First-principles data

Ca₂GeSe₄ (Pnma), (201) facet / r²SCAN / surface energy: 0.50 J/m^2
Na₂Ca₅Si₄S₈ (P3̄m1) / r²SCAN+rVV10 with independent particles and HSE06's gap, where absorption reaches 1 per μm / absorption onset (α = 1 μm⁻¹): 1.51 eV
CoGa4N5 (P3m1) / GGA-PBEsol / magnetic moment: 0.00 μB/atom
Rb₃AsTe₃ (P2₁3), temperature: 300 / Boltzmann equation in PET-MAD, on a structure that the potential relaxed and DFT didn't / average lattice thermal conductivity at 300 K from the Boltzmann transport equation with a machine-learned potential: 0.19 W m⁻¹ K⁻¹ / maximum directional lattice thermal conductivity κ_lat at T = 300 K (BTE with MLIP force constants): 0.19 W m⁻¹ K⁻¹ / phonon thermal conductivity κph in the direction where it is lowest, from the Boltzmann equation with an ML potential at 300 K: 0.19 W m⁻¹ K⁻¹ / ratio of κL along the most conductive direction to that along the least conductive at 300 K (Boltzmann transport, ML interatomic potential): 1.00 / MLIP-BTE average κ_lat at 300 K with no isotope scattering: 0.19 W m⁻¹ K⁻¹ / average phonon broadening relative to mode frequency at 300 K from the BTE with a machine-learning force field: 7.07 %
MgPt₂Be₂ (P4/mbm), (210) facet / r²SCAN / workfunction: 3.92 eV
KBiP₂S₆ (R3) / r²SCAN / calculated bandgap: 2.34 eV [experimental value: KBiP2S6 (P21): band gap 2.3 eV (powder, 295 K, UV-vis diffuse reflectance)]
ScAs (P6₃/mmc) / r²SCAN / mass density: 4.71 g/cm3 / E_compound − E_competing phases: 83 meV atom⁻¹ / cohesive energy of the solid: 4.96 eV/atom / density of states at the Fermi level: 0.12 per eV per atom [experimental value: ScAs (Fm-3m): cohesive energy 945 kJ/mol (heats of formation)]
Pt₂TiO₆ (Pnnm) / r²SCAN / r2SCAN-BTE phonon thermal conductivity at 300 K, maximised over all directions: 27.09 W m⁻¹ K⁻¹
BaMgPt₂O₆ (Pnma) / r²SCAN / G: 64 GPa / modulus of elasticity: 167 GPa
Rb₄Hf₄Ge₃O₁₆ (R3m) / r²SCANh / optical permittivity ε_opt: 2.48 / lowest optical phonon frequency ω_opt(Γ): 26 1/cm / highest zone-centre phonon wavenumber with the longitudinal-optical (LO) correction: 857 1/cm
Sc4GaO (Cmcm) / r²SCAN / r2SCAN resistivity of a square wire of width 8 nm at 300 K, including any spin-orbit correction: 103.6 μΩ·cm / electron Drude lifetime τD at T = 300 K from r2SCAN, with spin–orbit correction if any: 8.9 fs / phonon contribution to the resistivity at 77 K from Ziman's formula with the r2SCAN functional and any spin-orbit coupling (SOC) correction: 16.55 μΩ·cm / Drude plasma energy at the r2SCAN level, with any correction for the spin-orbit interaction: 2.36 eV / d ln ρe-ph/dT at T = 300 K (r2SCAN, SOC-corrected where applicable): 0.368 % per K / electrical resistivity anisotropy ratio (max/min): 1.85
Li₂CuTaS₄ (P4̄2m), temperature: 300 / Boltzmann equation in PET-MAD, on a structure that the potential relaxed and DFT didn't / ratio of coherences' conductivity κC to total lattice thermal conductivity at 300 K (Boltzmann equation, machine-learned force field): 2.22 % / four-phonon scattering rate normalized to the total rate for heat-carrying phonons at 300 K (BTE with MLP force constants): 18.4 % / Λ50 at 300 K (phonon BTE, MLIP): 50.9 nm / a-axis lattice thermal conductivity at 300 K (BTE, machine-learned potential): 2.37 W m⁻¹ K⁻¹ / κph,b (300 K, MLIP + BTE): 2.37 W m⁻¹ K⁻¹ / c-axis lattice thermal conductivity at 300 K from the Boltzmann transport equation with a machine-learned potential: 8.56 W m⁻¹ K⁻¹